Formula, Space group, Case, Functional, Volume per atom [Å³ per atom], lab value
CoI2, I-4, -, r2SCAN+U, 57.1, -
monoclinic Sr2MgPoO6, #14, -, r2SCAN meta-GGA, 13.3, -
TlScS2, P63/mmc, -, r2SCAN+rVV10, 22.8, -
trigonal Ac2PtO2, #164, -, HSE06 hybrid DFT, 22.2, -
hexagonal Lu3NiPd2Ga3, #189, -, r2SCAN meta-GGA, 18.0, -
monoclinic potassium zirconate, #12, -, r2SCAN+rVV10, 15.2, K2ZrO3 (Pnma): volume = 18.20 Å³/atom (diffraction)
trigonal BaCa2, #164, -, r2SCAN+rVV10, 48.5, -
La3Au4Sn4, Immm, -, r2SCAN meta-GGA, 25.1, -
triclinic (NS2Cl4)2(SO4), #1, -, r2SCAN+D4, 21.9, -
monoclinic Tl2PbCl6, #14, -, r2SCAN+rVV10, 27.8, -
monoclinic BaFeAs2, #11, -, r2SCAN meta-GGA, 24.6, -
Sb2SeS2, C2, -, r2SCAN+rVV10, 26.5, -
NaSiBO4, I-4, -, r2SCAN meta-GGA, 10.7, NaSiBO4 (P63): volume = 10.25 Å³/atom (diffraction)
rhombohedral BaPtH6, #166, -, r2SCAN meta-GGA, 12.1, -
hexagonal titanium diberyllide, #191, -, r2SCAN meta-GGA, 11.4, -
RbBiF6, R-3, -, r2SCAN meta-GGA, 16.8, volume = 16.93 Å³/atom (diffraction)
monoclinic NaFe2O3, #4, -, r2SCAN+U, 10.6, NaFe2O3 (P-3m1): volume = 10.42 Å³/atom (diffraction)
cubic strontium hafnate, #221, -, r2SCAN meta-GGA, 14.0, -
monoclinic Al2SiO2N2, #6, -, r2SCAN meta-GGA, 11.2, -
cubic Pd2CuGe, #225, -, r2SCAN meta-GGA, 13.9, -
tetragonal SrBi2Se4, #122, -, r2SCAN+rVV10, 28.9, -
Cs2Cu2ZrTe4, P42/mcm, no spin, DFT (PBE), 34.9, -
Fe2GaSi, Fm-3m, -, r2SCAN meta-GGA, 11.0, -
LaCrS3, Pnma, -, r2SCAN+rVV10, 19.6, -
Heusler Ni2MnSb, #225, -, DFT (PBE), 13.9, volume = 13.50 Å³/atom (diffraction)
orthorhombic indium(I) bromide, #62, -, DFT (PBE), 34.2, InBr (Cmcm): volume = 32.67 Å³/atom (diffraction)
half-Heusler lithium zinc phosphide, -, -, r2SCAN+rVV10, 15.3, volume = 16.08 Å³/atom (diffraction)
tetragonal IrCd2, #123, -, r2SCAN meta-GGA, 20.9, -
orthorhombic YPt2Al, #62, -, DFT (PBE), 18.5, -
monoclinic Li4Ta4S11, #12, -, r2SCAN meta-GGA, 19.6, -
Cs2CdO2, I4/mmm, -, r2SCAN meta-GGA, 28.3, -
monoclinic RhSn4, #11, -, r2SCAN meta-GGA, 24.4, -